DFT results

formula  symmetry  theory  remark  magnetization M [Bohr magnetons per atom]  experiment
Ru3Ba4O10  Cmce  rev-vdW-DF2  in its own antiferromagnetic order  0.00  -
spinel Cr2CdO4  -  B3LYP  in its own antiferromagnetic order  0.00  -
spinel ZnCr2S4  Fd-3m  optB86b-vdW  in its own antiferromagnetic order  0.00  saturation moment per atom 0.8571 μB (single crystal, in a saturating field, 1.5 K, pulsed-field magnetisation)
C15 V2Zr  Fd-3m  r²SCAN+D4  in its own antiferromagnetic order  0.00  -
Heusler AlVMn2  -  optB86b-vdW  -  0.50  saturation moment per atom 0.485 μB (L21, 5 K)
Heusler Co2FeGe  Fm-3m  vdW-DF2  -  1.43  saturation moment per atom 1.385 μB (full-Heusler)
C15 Rh2La  Fd-3m  r²SCANh  -  0.00  -
Gd2Ba3P4S16  Pbcn  PBEsol  in its own antiferromagnetic order  0.00  -
Cr23C6  Fm-3m  HSE06+D3  -  0.14  -
orthorhombic FeLaO3  -  optB88-vdW  -  0.62  saturation moment per atom 0.0088 μB (orthorhombic perovskite, single crystal, in a saturating field, weak ferromagnetic moment of canted antiferromagnet, bulk)
Mn2SiO4 olivine  -  optB88-vdW  in its own antiferromagnetic order  0.00  -
AuBe5-type Ni5Zr  F-43m  rev-vdW-DF2  -  0.00  -
CsCl-type CoTi  -  AM05  -  0.00  -
GdK3F6  P21/c  HSEsol  -  0.70  -
C-type Gd2O3  -  r²SCAN0  -  0.00  -
GaNb4S8  F-43m  optB88-vdW  -  0.00  -